Q: What does r2SCAN give for In$_3$CuAg$_4$(11$\bar{2}$0) surface in #156 (4.6 Å film)?
A: The E$_{surf}$ is 0.7 J/m².

Task: estimate the r2SCAN result for CuKSe in #194.
Answer: lattice parameter a 4.157 Å and c-axis lattice parameter 9.654 Å
In experiments on CuKSe (P63/mmc), a = 4.18 Å.